Computed values

Formula & Space group & System & Functional & Remark & Result & expt. \\
\hline
SnO & #31 & +1% (001) biaxial strain & r2SCAN+rVV10 & - & atomic volume 19 Å³/atom & unstrained SnO (P4/nmm): volume 17.48 Å³/atom (diffraction) \\
YCu4Ga2 & I4/mmm & - & PBEsol & - & C33 234.1 GPa; C44 42.90 GPa; ν$_H$ 0.318; speed of sound (longitudinal, polycrystalline) 4.852 km s⁻¹; transverse acoustic velocity v$_T$ in polycrystalline form 2.506 km s⁻¹; Debye temperature derived from elastic moduli 343.5 K & - \\
MoW$_2$ & #65 & - & AM05 & - & D(E) averaged from about 0.2 eV below to about 0.2 eV above E$_F$ 0.497 states/eV per atom & - \\
AlGa$_3$PAs$_3$ & #25 & - & MACE-MPA-0 (machine-learned potential) & - & lowest zone-centre optic mode frequency (negative when imaginary) 69.82 1/cm & - \\
GaRuZn & #47 & fixed MgRuGa cell & r2SCAN & - & resistivity ρ at 300 K 13 μΩ·cm & - \\
Na$_2$CsSbO$_4$ & #121 & - & r2SCAN & - & average electron effective mass 0.46 m_e & - \\
AgPdZn$_3$ & #15 & external pressure of 7.5 GPa & HSE06 & - & atomic volume 14 Å³/atom & - \\
CaBaOTe & #186 & - & SevenNet-0 (machine-learned potential) & - & lowest zone-centre optic mode frequency (negative when imaginary) 40.39 1/cm & - \\
stannite-type SnCdCu$_2$Te$_4$ & - & - & GW (G0W0@r2SCAN) & - & theoretical energy band gap 0.3 eV & - \\
VBa$_2$O$_4$ & #139 & - & r2SCAN & - & lattice constant a 4.033 angstrom; c lattice constant 13.05 angstrom; mass density 6.095 g cm⁻³; mean distance to the closest neighbouring atom 2.160 angstrom & - \\
ZnHgO2 & C2/c & - & AM05 & - & max. Γ phonon freq. (computed cell) 583.0 1/cm & - \\
BePbSb2 & I-42d & - & PBEsol+D3(BJ) & - & D(E) averaged from about 0.4 eV below to about 0.4 eV above E$_F$ 0.177 states/eV per atom & - \\
CsSiSe$_3$ & #2 & - & r2SCAN+D3(BJ) & doubtful: it includes the strain energy of another functional's geometry & ΔH$_f$ -0.9 eV/atom & - \\
AlIn$_4$As$_2$Sb$_3$ & #8 & - & HSE06 & - & atomic volume 31 Å³/atom & - \\
CdPb$_3$Te$_4$ & #47 & +2% biaxial (001) strain at constant perpendicular cell length & PBEsol & without LO-TO splitting & ω$_{max}$(Γ) 110 1/cm & - \\
RuPtO4 & Cmmm & +2.4% biaxial strain in the (001) plane & SevenNet-0 (machine-learned potential) & - & elastic strain energy 8.921 meV/atom; mean in-plane stress σ$_∥$ (positive = tensile) 5.472 GPa & - \\
LiC2O2 & C2/m & +1% biaxial strain in the (010) plane & r2SCAN & without LO-TO splitting & ω$_{max}$(Γ) 1844 1/cm & - \\
CdO & #87 & - & PET-OMat-S (machine-learned potential) & - & atomic volume 20 Å³/atom & CdO (Fm-3m): volume 12.94 Å³/atom (diffraction) \\
RhMg$_2$Sr & #160 & - & WC & - & D(E) averaged from about 0.2 eV below to about 0.2 eV above E$_F$ 0.487 states/eV per atom; Fermi-surface average of v$_F$ 5.137 10⁵ m/s & - \\
Al$_3$Sr$_2$ & #43 & - & HSE06 & - & theoretical energy band gap 0.0 eV & - \\
zinc-blende MgTe & - & under +6.75% shear between [001] and [110] & r2SCAN & - & mean distance to the closest neighbouring atom 2.780 angstrom; d$_{min}$(Te–first shell) 2.780 angstrom; longest center-to-vertex distance in the Te coordination polyhedron 2.826 angstrom & - \\
AlGa$_3$PSb$_3$ & #160 & - & r2SCAN & - & lattice constant a 4.235 angstrom; c lattice constant 41.41 angstrom; mass density 4.899 g cm⁻³; mean distance to the closest neighbouring atom 2.545 angstrom & - \\
Mg$_2$SiGeAs$_4$ & #82 & - & PBEsol & - & atomic volume 24 Å³/atom & - \\
NbYSe$_4$ & #15 & - & PET-MAD-S 1.6 (machine-learned potential) & without LO-TO splitting & ω$_{max}$(Γ) 291 1/cm & - \\
PdNb$_5$ & #65 & +1% (010) biaxial strain & HSE06 & - & lowest zone-centre optic mode frequency (negative when imaginary) 100.6 1/cm & - \\
Ir$_2$B$_3$ & #194 & - & LAK & - & D(E) averaged from about 0.2 eV below to about 0.2 eV above E$_F$ 0.199 states/eV per atom & - \\
MgSr$_2$Sb$_2$ & #36 & - & AK13 & - & mean clamped-ion dielectric constant 7.265; static refractive index n(0) averaged over directions 2.695 & - \\
Hg$_2$Cd$_3$STe$_4$ & #44 & - & WC & doubtful: it includes the strain energy of another functional's geometry & ΔH$_f$ -0.3 eV/atom & - \\
LiCaRuGa3 & R3m & +1.5% biaxial strain in the (0001) plane, other dimensions held & HISS+SOC & - & D(E) averaged from about 0.2 eV below to about 0.2 eV above E$_F$ 0.395 states/eV per atom; elastic strain energy 4.374 meV/atom; mean in-plane stress σ$_∥$ (positive = tensile) 2.579 GPa & - \\
BiPtTe & #31 & under uniaxial strain of +1.6% in the [001] direction & r2SCAN & - & lattice constant a 4.240 angstrom; lattice constant b 5.518 angstrom; c lattice constant 6.812 angstrom; mass density 11.08 g cm⁻³; mean distance to the closest neighbouring atom 2.760 angstrom; d$_{min}$(Pt–first shell) 2.745 angstrom & unstrained BiPtTe (maslovite, Pa-3): density 11.81 g/cm³ \\
MgNi2Al & P4/mmm & - & r2SCAN+rVV10 & - & atomic volume 13 Å³/atom & - \\
Zn$_5$SSe$_4$ & #160 & +2.4% (11$\bar{2}$0) biaxial strain & DD-RSH-CAM & - & theoretical direct gap E$_g$,dir 2.587 eV & ZnS0.2Se0.8 (P63mc): band gap 2.84 eV (nanostructure, UV-vis absorption edge) \\